BaIn2O4 (Pna21)
functional: r2SCANh
volume: 17.8 Å³ per atom
expt.: BaIn2O4 (P21/c): volume = 14.68 Å³/atom (diffraction)